Simulation summary

When zirconium orthosilicate (ZrSiO4) (#216) is calculated with DFT (PBE) (remark: without LO-TO splitting), the highest zone-center phonon is 1025 cm-1. When ZrSiO4 (zircon, tetragonal, I41/amd) is measured, the highest zone-centre phonon is 1008 cm⁻¹ (Raman spectroscopy).
When orthorhombic ZnSb (Pbca) (+1% uniaxial strain along [100]) is calculated with MACE-MPA-0+D3(BJ) (machine-learned potential) (remark: without LO-TO splitting), the highest zone-center phonon is 201 cm-1. Measurements on unstrained ZnSb (orthorhombic, Pbca) find a highest zone-centre phonon of 195 cm⁻¹ (single crystal, infrared reflectivity).
We ran DFT (PBE) on marcasite-type iron diselenide (remark: without LO-TO splitting) and found that its highest zone-center phonon is 306 cm-1.
We ran DFT (PBE) on ordered Hf0.75Ti0.25O2 (#215) (remark: without LO-TO splitting) and found that its highest zone-center phonon is 720 cm-1.
When hcp magnesium metal (#194) is calculated with PBE+D3 (remark: without LO-TO splitting), the highest zone-center phonon is 262 cm-1. Experiment gives Mg (P63/mmc) a highest zone-centre phonon of 7.23 THz, or 241 cm⁻¹ (hcp, 290 K, Γ3+ mode, from force-constant fit to measured phonon data).
When GeSi7 (Pmm2) (+4.5% shear strain between [100] and [010]) is calculated with DFT (r2SCAN) (remark: without LO-TO splitting), the highest zone-center phonon is 511 cm-1.
We ran MACE-MPA-0 (machine-learned potential) on Pt3NiGeSi3 (Pm) (remark: without LO-TO splitting) and found that its highest zone-center phonon is 404 cm-1.
When ordered InP0.5Sb0.5 (#115) is calculated with DFT-LDA (remark: without LO-TO splitting), the highest zone-center phonon is 286 cm-1.
We ran MACE-MPA-0 (machine-learned potential) on zinc-blende gallium(III) arsenide (-1% biaxial strain in the (110) plane) (remark: without LO-TO splitting) and found that its highest zone-center phonon is 253 cm-1. When unstrained GaAs (F-43m) is measured, the highest zone-centre phonon is 268.2 cm⁻¹ (far-infrared ellipsometry).
When CsCl-type cobalt aluminide is calculated with DFT-LDA (remark: without LO-TO splitting), the highest zone-center phonon is 347 cm-1.
We ran DFT-LDA on cadmium(II) chloride (CdCl2) (#166) (+1.5% biaxial strain in the (0001) plane) (remark: without LO-TO splitting) and found that its highest zone-center phonon is 230 cm-1.
We ran DFT-LDA on FeSi-type ruthenium monosilicide (remark: without LO-TO splitting) and found that its highest zone-center phonon is 453 cm-1.
We ran PET-OMat-S (machine-learned potential) on Cs3Ti2CrF12 (Amm2) (remark: without LO-TO splitting) and found that its highest zone-center phonon is 601 cm-1.
When Ba3Te7Zr2 (#139) is calculated with PET-MAD-S 1.6 (machine-learned potential) (remark: without LO-TO splitting), the highest zone-center phonon is 181 cm-1.
We ran DFT (PBE) on a sheet of AsSbSeTe2 (+6% biaxial strain in its plane) (remark: without LO-TO splitting) and found that its highest zone-center phonon is 173 cm-1.
We ran PET-MAD-S 1.6 (machine-learned potential) on ordered HfSi1.5Ge2.5 (#119) (remark: without LO-TO splitting) and found that its highest zone-center phonon is 374 cm-1.
When ilmenite-type lithium tantalate (#148) is calculated with DFT (PBEsol) (remark: without LO-TO splitting), the highest zone-center phonon is 777 cm-1.
When cobalt distannide (CoSn2) (#140) is calculated with DFT (r2SCAN) (remark: without LO-TO splitting), the highest zone-center phonon is 226 cm-1.
When ordered RuGe0.75Si0.25 (#146) is calculated with PET-MAD-S 1.6+D3(BJ) (machine-learned potential) (remark: without LO-TO splitting), the highest zone-center phonon is 393 cm-1.
When rock-salt scandium mononitride (+3% biaxial strain in the (001) plane, other dimensions held) is calculated with PET-OMat-S (machine-learned potential) (remark: without LO-TO splitting), the highest zone-center phonon is 284 cm-1. In the lab, ScN (Fm-3m) shows a highest zone-centre phonon of 340.7 cm⁻¹ (film, spectroscopic ellipsometry).
We ran PET-MAD-S 1.6 (machine-learned potential) on Sn2GeSi7 (Imm2) (remark: without LO-TO splitting) and found that its highest zone-center phonon is 480 cm-1.
We ran PBE+D3(BJ) on α-stannous oxide (-0.75% biaxial strain in the (001) plane) (remark: without LO-TO splitting) and found that its highest zone-center phonon is 463 cm-1.
We ran DFT (PBEsol) on InNbO2S2 (P21) (remark: without LO-TO splitting) and found that its highest zone-center phonon is 712 cm-1.
We ran DFT (PBE) on CSi3 (P3m1) (remark: without LO-TO splitting) and found that its highest zone-center phonon is 696 cm-1.
When beta-Bi2Pd (+2.4% biaxial strain in the (001) plane) is calculated with r2SCAN+rVV10 (remark: without LO-TO splitting), the highest zone-center phonon is 96 cm-1.
We ran DFT-LDA on rock-salt indium(III) arsenide (#225) (remark: without LO-TO splitting) and found that its highest zone-center phonon is 125 cm-1. In the lab, InAs (F-43m) shows a highest zone-centre phonon of 215 cm⁻¹ (polycrystal, far-infrared reflectivity).
When ordered WGe0.5Si0.5 (#187) is calculated with PET-MAD-S 1.6 (machine-learned potential) (remark: without LO-TO splitting), the highest zone-center phonon is 452 cm-1.
When an atomically thin sheet of carbon (C) (-1% uniaxial strain in its plane, at right angles to a shortest lattice vector) is calculated with DFT (PBEsol) (remark: without LO-TO splitting), the highest zone-center phonon is 1618 cm-1.
We ran PET-OMAD-S (machine-learned potential) on Pt4GeSi3 (Pm) (remark: without LO-TO splitting) and found that its highest zone-center phonon is 401 cm-1.
We ran DFT (PBE) on hexagonal lithium antimonide (remark: without LO-TO splitting) and found that its highest zone-center phonon is 419 cm-1.
When Ca2NF (P-3m1) is calculated with DFT-LDA (remark: without LO-TO splitting), the highest zone-center phonon is 546 cm-1.
We ran DFT (PBEsol) on silicon dioxide (SiO2) (#152) (+2.4% biaxial strain in the (0001) plane) (remark: without LO-TO splitting) and found that its highest zone-center phonon is 1141 cm-1. As measured, unstrained SiO2 (P3221) has a highest zone-centre phonon of 1157 cm⁻¹ (1.5 K, infrared reflectivity fit).